Calculated properties

crystal  space group  system  theory  atomic volume [Å^3/atom]  experiment
skutterudite RhSb3  -  -2.4% isotropic strain within the (001) plane  MACE-MPA-0 (machine-learned potential)  25  unstrained RhSb3 (Im-3): volume = 24.59 Å³/atom (diffraction)
B3P2As  I-4m2  -  MACE-MPA-0+D3(BJ) (machine-learned potential)  12  -
NiNbS4  P-6m2  +1.2% biaxial strain in the (0001) plane  vdW-DF-cx  18  -
InS  No. 160  -  PBE+D3(BJ)  26  InS (Pnnm): volume = 23.29 Å³/atom (diffraction)